Simulation summary

## orthorhombic ordered Hf0.25Zr0.75O2 [#38], uniaxial strain ε = +0.5% along [100]
DFT-PBEsol results
calculated minimum direct band gap: 4.160 eV

## monoclinic Cd3PbSe2Te2 [#8]
HSE06@PBE results
calculated minimum direct band gap: 1.942 eV

## rhombohedral CdCl2 [#166]
HSE06@PBE results
calculated minimum direct band gap: 4.949 eV
experimental value: band gap 6.4 eV (single crystal, near-normal-incidence reflectance)

## tetragonal Sc2LaS4Br [#123], strained +3% in shear between [001] and [100]
hybrid DFT (HSE06) results
calculated minimum direct band gap: 1.522 eV

## GeBiSbSe4 [R3m]
r2SCAN+rVV10 results
calculated minimum direct band gap: 0.363 eV

## GeSiN2O [Cc], +3% biaxial strain in the (010) plane, other dimensions held
DFT (LDA) results
calculated minimum direct band gap: 3.304 eV

## trigonal ordered AlP0.5As0.5 [#156], uniaxial strain ε = -1% along [0001]
DFT-PBE results
calculated minimum direct band gap: 1.787 eV

## dolomite-type SrB2SnO6
DFT (LDA) results
calculated minimum direct band gap: 3.937 eV

## monoclinic VTa3O10 [#6]
PBE0 results
calculated minimum direct band gap: 3.724 eV

## hexagonal diamond Si [#194]
HSE06@PBE results
calculated minimum direct band gap: 1.728 eV
experimental value: Si (Fd-3m): smallest direct gap 3.4 eV (298 K, at Γ)

## monoclinic ScB2N3 [#8]
DFT (LDA) results
calculated minimum direct band gap: 0.504 eV

## Sc4S3Se3, sheet
PW91 results
calculated minimum direct band gap: 1.574 eV

## HfSe2 [P21/c]
HSE06@PBE results
calculated minimum direct band gap: 1.788 eV
experimental value: HfSe2 (1T, P-3m1): smallest direct gap 2.02 eV (reflectivity)

## rutile GeO2, +2.25% isotropic strain within the (001) plane
rSCAN results
calculated minimum direct band gap: 1.604 eV
experimental value: unstrained GeO2 (rutile, P42/mnm): band gap 4.68 eV

## InSe, nanosheet
HSE06@PBE results
calculated minimum direct band gap: 2.106 eV

## Ca2AlTaO6 [I4/m]
revPBE results
calculated minimum direct band gap: 4.220 eV

## tetragonal ordered Hf0.5Zr0.5O2 [#115], -1.5% strain along the [001] axis, no transverse cell relaxation
DFT (LDA) results
calculated minimum direct band gap: 4.075 eV

## LaLuO3 [C2/m], +2% uniaxial strain along [100]
HSE06@PBE results
calculated minimum direct band gap: 5.734 eV
experimental value: LaLuO3 (Pnma): optical gap 5.6 eV (at an unstated temperature, on a single crystal)

## triclinic Sn3Ge3Si6N16 [#1]
HSE06@PBE results
calculated minimum direct band gap: 4.087 eV

## cubic SiI4 [#215]
hybrid DFT (HSE06) results
calculated minimum direct band gap: 2.903 eV

## anatase HfO2 [I41/amd], at 9 GPa
GW (G0W0@PBEsol) results
calculated minimum direct band gap: 6.773 eV
experimental value: HfO2 (phase not stated) at ambient pressure: smallest direct gap 5.9 eV

## monoclinic W2CdZnO8 [#3], uniaxial strain ε = -0.8% along [100]
DFT-PBE results
calculated minimum direct band gap: 2.959 eV

## SnGeSi6 [P-42m]
PBE0@PBE results
calculated minimum direct band gap: 1.256 eV

## monoclinic Ga2InScO6 [#8]
DFT-PBEsol results
calculated minimum direct band gap: 2.383 eV